[PBEsol] CsSiH2 in C2, #5: compression modulus = 9 GPa
[MACE-MPA-0 (machine-learned potential)] hexagonal gallium(III) sulfide in P6_1, #169, +1% biaxial strain in the (0001) plane: atomic volume = 23 Å^3/atom [lab value: unstrained Ga2S3 (Cc): volume 21.34 Å³/atom (294 K, diffraction)]
[MACE-MPA-0 (machine-learned potential)] NbCo2Sn in Fm-3m, #225: lowest ω_opt(Γ) (< 0 if imaginary) = 88.80 cm^-1
[PBEsol] Hf2CuGa in Fm-3m, #225 (remark: without LO-TO splitting): maximum zone-center phonon frequency (no LO-TO splitting) = 192 cm^-1